First-principles data

hexagonal lithium barium silver arsenide LiBa2AgAs2 (P-6m2); HSE06 (remark: doubtful: it includes the strain energy of another functional's geometry); ΔHf: -1.03 eV per atom
hexagonal lithium selenide LiSe (P6_3/mmc); HSE06; calculated bandgap energy: 1.10 eV
rhombohedral silver tin selenide Ag4Sn3Se8 (R-3m), -2.4% biaxial strain in the (11-20) plane; r²SCAN; volume per atom: 24.4 Å³ per atom
monoclinic intermetallic MnPd2 (C2/m); AM05; total magnetic moment per atom: 0.00 μ_B/atom
tetragonal intermetallic W6PtRh (P4/mmm), +2% uniaxial strain along [001]; r²SCAN; volume per atom: 15.6 Å³ per atom
V5Mo4 (P-3m1), on the lattice of Nb5Mo4; r²SCAN+SOC; average DOS within approximately ±0.2 eV of the Fermi level: 1.198 states/eV per atom
tetragonal intermetallic CrRhNi6 (P4/mmm); PET-OMat-S (machine-learned potential); bulk modulus K: 194 GPa
rhombohedral intermetallic BaPdLiGa (R3m); SevenNet-0 (machine-learned potential); volume per atom: 24.5 Å³ per atom
hexagonal Cl5 Sb1 (P6_3/mmc), at 1 GPa; DD-RSH-CAM; calculated bandgap energy: 4.61 eV
tetragonal intermetallic Cr2Fe5Ni (I4/mmm); GGA-PBEsol (remark: doubtful); ΔHf: 0.00 eV per atom
tetragonal intermetallic MgMnCu4Zn2 (P4/mmm), +3% biaxial strain in the (100) plane; GGA-PBEsol; total magnetic moment per atom: 0.00 μ_B/atom
tetragonal intermetallic FeRhPt (P4/nmm); GGA-PBEsol; mass density: 14.67 g/cc; ⟨dNN⟩: 2.591 angstrom; a: 2.688 angstrom; c: 11.09 angstrom; avg. NN distance at the Pt site (12 neighbors): 2.716 angstrom
orthorhombic F1 Ni1 O2 (C222_1); HSE06; frequency of the lowest Γ-point optical mode (negative values denote imaginary frequencies): 112.7 cm^-1
orthorhombic Ge2 Sc7 Te2 (Imm2); PET-MAD-S 1.6 (machine-learned potential); frequency of the lowest Γ-point optical mode (negative values denote imaginary frequencies): 83.30 cm^-1
tetragonal Br5 Cl1 Ge1 K2 (I4mm); TASK; calculated lowest direct bandgap: 1.881 eV
AgCuBi (I4/mmm), -2.4% uniaxial strain along [100]; HSE06; calculated bandgap energy: 0.00 eV
tetragonal C1 S2 (P4_2/mnm), +0.75% biaxial strain in the (001) plane; r²SCAN+D3(BJ) (remark: without LO-TO splitting); highest-frequency Γ mode without LO–TO splitting: 1544 cm^-1; vs measured: unstrained C1 S2 (Cmce): highest zone-centre phonon 1530 cm⁻¹ (ATR infrared)
triclinic Li1 O4 Se1 (P-1); GGA-PBEsol; volume per atom: 12.5 Å³ per atom
orthorhombic Fr8 P3 Pd4 Sb1 (Imm2); PET-MAD-S 1.6 (machine-learned potential); bulk modulus K: 22 GPa
rhombohedral cesium rubidium gadolinium telluride CsRb3Gd4Te8 (R-3m); HSE06; bulk modulus K: 28 GPa
KO2Cl (Cmcm); r²SCAN; ΔHf: -0.80 eV per atom
tetragonal titanium aluminum nitride Ti4AlN4 (I4/m); PET-OMat-S (machine-learned potential); Voigt–Reuss–Hill shear modulus: 130.1 GPa; Young's modulus (Voigt–Reuss–Hill average): 324.3 GPa; elastic tensor component C11: 335.6 GPa; elastic tensor component C12: 159.1 GPa; elastic tensor component C13: 104.9 GPa; elastic tensor component C33: 526.3 GPa
AlPO4 (P6422), -2% biaxial strain in the (0001) plane; HSE06@PBE; calculated lowest direct bandgap: 7.477 eV
cubic intermetallic MnCu4In (F-43m), spins parallel; GGA-PBEsol; average DOS within approximately ±0.4 eV of the Fermi level: 0.365 states/eV per atom; spin polarisation in the vicinity of the Fermi level: 7.76 %; maximum spin magnetic moment on a single atom: 3.799 Bohr magnetons; vs measured: MnCu4In (P63mc): ordered moment 4.5 μB (for Mn, at 22 K, by neutron diffraction)